Simulation summary

ordered Hg0.25Zn0.75S0.75Te0.25 (P3m1) | PBEsol | bulk modulus 63 GPa
Ba3Ga2Al3 (P63/mmc), La_Ba defect (14-fold site), 1 in 12 | MS0 (remark: doubtful: it includes the strain energy of another functional's geometry) | substitution energy E_sub -0.57 eV
SnSTe (Imma), (1 1 0) surface, 8.3 Å film | HSE06 | CBM depth below vacuum 5.11 eV
Ti4Fe2As3 (Amm2), (0 1 0) surface, 16.6 Å film | PBEsol | work function 3.99 eV
Fe7Co (P-6m2) | PBEsol | formation enthalpy 0.00 eV atom⁻¹
Mg2OsRuO8 (P2) | HSE06 (remark: doubtful: it includes the strain energy of another functional's geometry) | formation enthalpy -1.45 eV atom⁻¹
BaCrS2 (P4/nmm), (1 0 0) surface, 9.1 Å film | r2SCAN | DOS within ~0.2 eV of EF 0.346 states/eV per atom | spin polarisation near the Fermi level 100 % | maximum spin magnetic moment on a single atom 3.797 μB
Sc2V2O7 (C2/m), Mn substituting for Sc, 1 in 6 | LDA | theoretical width of the largest electronic gap close to EF 0.857 eV | theoretical gap between the highest occupied and lowest unoccupied levels 0.078 eV
Sr2AlO4 (I4/mmm), (0 0 1) surface, 18.7 Å film | HSE06 (remark: doubtful: it includes the strain energy of another functional's geometry) | surface energy γ 0.57 J m-2
Ba4RhO6 (I4/mmm) | r2SCAN | cell parameter a 3.985 Å | c-axis lattice parameter 24.23 Å
ordered Sr0.5Ca0.5Ag, (110) thin film, about 11 Å thick | r2SCAN | DOS within ~0.2 eV of EF 0.721 states/eV per atom
TaIrGe (P-43m) | HSE06 | theoretical Eg 0.00 eV; vs measured: TaIrGe (cubic half-Heusler (LiAlSi-type), F-43m): band gap = 1.64 eV (ceramic, 300 K, UV-vis diffuse reflectance)
Ru3Ga2Al (Cmmm), (010) surface, 12.7 Å film | BLYP | DOS within ~0.2 eV of EF 1.006 states/eV per atom
CoPd4Ni4 (I4/mmm) | PET-OMat-S (machine-learned potential) | modulus of rigidity (Hill average) 66.98 GPa | modulus of elasticity (Hill average) 177.9 GPa | stiffness matrix element C11 268.0 GPa | stiffness matrix element C12 99.23 GPa | stiffness matrix element C13 148.8 GPa | stiffness matrix element C33 222.1 GPa
strontium lanthanum gallate (I4mm), (1 0 0) surface, 3.8 Å film | HSE06 | surface energy γ 0.91 J m-2
Ta4Ir5 (I4/mmm) | r2SCAN | DOS within ~0.4 eV of EF 0.598 states/eV per atom
Ti4SbN2S (P-6m2) | PBEsol | DOS within ~0.4 eV of EF 0.508 states/eV per atom
Sc5Sb2P2Se (C2/m) | PBEsol | formation enthalpy -1.32 eV atom⁻¹
calcium iridate (R-3), (0001) surface, 14.5 Å film | HSE06 (remark: doubtful: it includes the strain energy of another functional's geometry) | surface energy γ 0.69 J m-2
Y2PtTe (R-3m), (11-20) surface, 10.2 Å film | r²SCAN+SOC | work function 3.41 eV
Pb2SnSTe2 (P3m1), (11-20) surface, 11.0 Å film | HSE06 | theoretical direct band gap 1.337 eV
Heusler NbCo2Al, Sn_Nb defect, 1 in 8 | MACE-MPA-0 (machine-learned potential) | substitution energy E_sub 1.10 eV
Sn2Ge9Si5 (Cm) | HSE06 | DOS within ~0.4 eV of EF 0.028 states/eV per atom
Pb2CdSe2Te (Immm), (0 1 0) surface, 9.1 Å film | MS-B86bl (remark: doubtful: it includes the strain energy of another functional's geometry) | surface energy γ 0.17 J m-2
Ta3V8Au (P3m1), neutral v_Ta defect (next to 4 Ta and 12 V), 36-atom cell | HSE06 | DOS within ~0.4 eV of EF 0.740 states/eV per atom
ScHCl (R-3m), freestanding sheet, 3 layers | rVV10 | work function 3.99 eV
Zr2TiNi (P4mm), (1 1 0) surface, 8.7 Å film | AM05 | DOS within ~0.2 eV of EF 1.123 states/eV per atom
zinc-blende ZnPo | HSE06 | theoretical width of the largest electronic gap close to EF 0.473 eV | theoretical gap between the highest occupied and lowest unoccupied levels 0.473 eV
TaNb2MoC2 (P3m1) | LDA | DOS within ~0.4 eV of EF 0.396 states/eV per atom
TiRuRhZn (P4mm), neutral Zn_Ru defect, 32-atom cell, from the pure elements | PET-MAD-S 1.6 (machine-learned potential) | ΔEf 0.23 eV
HfNbMnCo (F-43m) | HSE06 | maximum spin magnetic moment on a single atom 1.715 μB
sulfur (P3221) | vdW-DF3-opt1 | mean atomic volume 22.9 Å³/atom; vs measured: S (Fddd): volume = 25.52 Å³/atom (diffraction)